Computed values

## α-As2Te3 (C2/m)
r2SCAN+rVV10 results
dE_g/dP: -13.0 meV/GPa
calculated band-gap deformation potential dE_g/d ln V: 0.31 eV
calculated volume deformation potential of the minimum direct band gap: 0.63 eV
bulk modulus −V(∂P/∂V): 23.7 GPa
experiment: bulk modulus 24 GPa (powder, high-pressure X-ray diffraction)

## monoclinic AgCrF2O2 (P2_1/m)
r2SCAN+U results
dE_g/dP: -2.4 meV/GPa
calculated band-gap deformation potential dE_g/d ln V: 0.17 eV
calculated volume deformation potential of the minimum direct band gap: 0.17 eV
d ln M/d ln V: -1.55
bulk modulus −V(∂P/∂V): 70.7 GPa

## orthorhombic IrSbSe (Pca2_1)
DFT (r2SCAN) results
dE_g/dP: -7.5 meV/GPa
calculated band-gap deformation potential dE_g/d ln V: 1.07 eV
calculated volume deformation potential of the minimum direct band gap: 0.26 eV
bulk modulus −V(∂P/∂V): 143 GPa

## monoclinic LiO8Sb3 (P2_1/c)
DFT (r2SCAN) results
dE_g/dP: 49.0 meV/GPa
calculated band-gap deformation potential dE_g/d ln V: -7.40 eV
calculated volume deformation potential of the minimum direct band gap: -7.40 eV
bulk modulus −V(∂P/∂V): 151 GPa